Calculated properties

At the PET-OMAD-S (machine-learned potential) level, Ge₅Li₁₃ [P3̄m1, #164] shows a cell volume per atom of 15 Å³ per atom.
According to PBEsol, SnTa₃ [P6₃/mmc, #194] has a cell volume per atom of 18 Å³ per atom. Experiment gives SnTa3 (Pm-3n) a volume of 18.36 Å³/atom (diffraction).
According to PET-OMat-S (machine-learned potential), Ga5P3Sb2 [R3m] has a cell volume per atom of 24 Å³ per atom.
At the r2SCAN+D3(BJ) level, GaInSe₂ [R3m, #160] shows a cell volume per atom of 27 Å³ per atom.
According to LDA, Ge₅SSeTe₃ [I4mm, #107] has a cell volume per atom of 24 Å³ per atom.
According to SevenNet-l3i5+D3(BJ) (machine-learned potential), AlGaIn₂O₆ [Cm, #8] has a cell volume per atom of 12 Å³ per atom.
At the PET-OMAD-S (machine-learned potential) level, Al₂LaO₆Y [I4̄2m, #121] (+1% biaxial strain parallel to (100)) shows a cell volume per atom of 11 Å³ per atom.
According to PBE, wurtzite indium(III) arsenide [P6₃mc, #186] has a cell volume per atom of 30 Å³ per atom. In experiments on InAs (F-43m), the volume is 27.79 Å³/atom (diffraction).
According to PET-MAD-S 1.6 (machine-learned potential), lithium aluminum disulfide (LiAlS₂) [P3m1, #156] has a cell volume per atom of 20 Å³ per atom.
According to MACE-MPA-0 (machine-learned potential), AuCe₄Cu₂Pd [Pmmm, #47] (at 4 GPa) has a cell volume per atom of 20 Å³ per atom.
At the optB88-vdW level, Br₃ClNa₄ [Pm3̄m, #221] (-1% biaxial strain parallel to (001)) shows a cell volume per atom of 25 Å³ per atom.
At the MACE-MPA-0 (machine-learned potential) level, AgK₅S₃ [P6̄2m, #189] (-3% biaxial strain parallel to (0001)) shows a cell volume per atom of 31 Å³ per atom.